We ran mBJ on InCu2AlO4 (space group P-3m1) (-0.8% equibiaxial strain in (0001)) and found that its calculated minimum direct band gap is 2.162 eV. We ran HSE06 on SnRbCsBr6 (space group F-43m) (at the lattice parameters of CsRbSnI6) and found that its calculated minimum direct band gap is 2.799 eV. When MnCr2O4 (space group I41md) (-1.5% biaxial strain in the (100) plane) is calculated with HSEsol, the calculated minimum direct band gap is 3.749 eV and the maximum local spin moment is 4.449 μ_B. When unstrained MnCr2O4 (Fd-3m) is measured, the band gap is 2.5 eV (single crystal, 10 K, optical conductivity onset from reflectivity). We ran HSE06@PBE on WO3 (space group P4/nmm) (+1.5% equibiaxial strain in (001)) and found that its calculated minimum direct band gap is 2.163 eV. In the lab, unstrained WO3 (P21/c) shows a smallest direct gap of 3.5 eV (direct optical gap, photoelectrochemical). When LaYO3 (space group P3m1) (+0.75% biaxial strain in the (10-10) plane) is calculated with PBE, the calculated minimum direct band gap is 4.432 eV. When Hf2Sn2SeS7 (space group P1) is calculated with HSE06@PBE (remark: doubtful: the step to a band edge, which was taken from another method's bands, may not hold here), the calculated minimum direct band gap is 0.649 eV. When CaMg2PBi (space group P3m1) is calculated with HSE06, the calculated minimum direct band gap is 1.244 eV. When InAl2N3 (space group Cmc21) is calculated with GLLB-SC, the calculated minimum direct band gap is 3.652 eV. We ran HSE06@PBE on NbTaLi2O6 (space group R3) (+1.5% equibiaxial strain in (0001)) and found that its calculated minimum direct band gap is 5.426 eV. We ran PBEsol on Pt2NaS3 (space group R-3m) and found that its calculated minimum direct band gap is 0.989 eV. When HgCd4S5 (space group P3m1) (P3m1 ordering, 20% unlike pairs) is calculated with HSE06@PBE, the calculated minimum direct band gap is 1.468 eV. When Zn3MgSe2Te2 (space group P3m1) (+2.4% equibiaxial strain in (0001)) is calculated with HSE06, the calculated minimum direct band gap is 1.677 eV. We ran PBE on berlinite AlPO4 (space group P3_121) and found that its calculated minimum direct band gap is 5.713 eV. When YAl3O6 (space group Cm) (on the lattice of ScAl3O6) is calculated with vdW-DF, the calculated minimum direct band gap is 4.522 eV. We ran PBE0 on HfZrGe2O8 (space group Cmm2) and found that its calculated minimum direct band gap is 4.753 eV. We ran HSE06@PBE on B1 CsCl (+2% equibiaxial strain in (001)) and found that its calculated minimum direct band gap is 6.199 eV. In experiments on unstrained CsCl (Pm-3m), the band gap is 8.2 eV. We ran HSE06@PBE on α-quartz SiO2 (space group P3121) (at 20 GPa) and found that its calculated minimum direct band gap is 8.632 eV. In the lab, SiO2 (P42/mnm) at ambient pressure shows an optical gap of 8.75 eV (single crystal, 290 K, optical absorption threshold). We ran RPBE on TiSiC2 (space group P3m1) and found that its calculated minimum direct band gap is 1.118 eV. When TiZr2HfO8 (space group I-4) (+3% equibiaxial strain in (001)) is calculated with HSE06, the calculated minimum direct band gap is 4.898 eV. When Ti2SrBaO6 (space group Amm2) is calculated with HSE06, the calculated minimum direct band gap is 3.740 eV. In the lab, Ti2SrBaO6 (alloy, Pm-3m) shows a smallest direct gap of 3.96 eV (film, optical transmittance). When TiPbO4 (space group Cmmm) (-1.2% equibiaxial strain in (001)) is calculated with HSE06, the calculated minimum direct band gap is 2.540 eV. We ran PBE0@PBE on AlGa4InN6 (space group P3m1) and found that its calculated minimum direct band gap is 2.867 eV. When Ag3CuBr4 (space group R-3m) (on the lattice of Ag3CuCl4) is calculated with LDA, the calculated minimum direct band gap is 0.178 eV. We ran HSE06 on zincblende GaSb (space group F-43m) and found that its calculated minimum direct band gap is 0.671 eV. Experiment gives it a band gap of 0.8 eV (80 K, optical absorption edge). We ran PBE0 on BiMnNa (space group P4/nmm) and found that its calculated minimum direct band gap is 1.783 eV and its maximum local spin moment is 4.339 μ_B. Experimentally, it has an ordered moment of 4.5 μB (for Mn, give or take 0.1, at 16 K, by neutron diffraction). When Hf5S6Se4 (space group P-3m1) (P-3m1 ordering, 40% unlike pairs) is calculated with HSE06@PBE, the calculated minimum direct band gap is 2.288 eV. We ran PBEsol on Zn2Mg2TeSe3 (space group Fmm2) and found that its calculated minimum direct band gap is 1.418 eV. We ran LDA on TlAg3Se2 (space group C2/m) and found that its calculated minimum direct band gap is 0.334 eV. When SnMgN2 (space group P-6m2) (at the lattice parameters of MgGeN2) is calculated with r2SCAN, the calculated minimum direct band gap is 1.124 eV. When unstrained SnMgN2 (alloy, Fm-3m) is measured, the band gap is 2.3 eV. When Ta3SbO10 (space group Pm) (+1.5% [010] uniaxial strain) is calculated with PBE, the calculated minimum direct band gap is 1.418 eV. When TiO2 (space group R32) (on the lattice of SnO2) is calculated with HSE06, the calculated minimum direct band gap is 4.915 eV. Experiment gives unstrained TiO2 (anatase, I41/amd) a smallest direct gap of 3.5 eV. When TaYO4 (space group P-4m2) is calculated with HSEsol, the calculated minimum direct band gap is 4.194 eV. Experimentally, TaYO4 (C2/c) has a band gap of 5.0 eV (transmittance).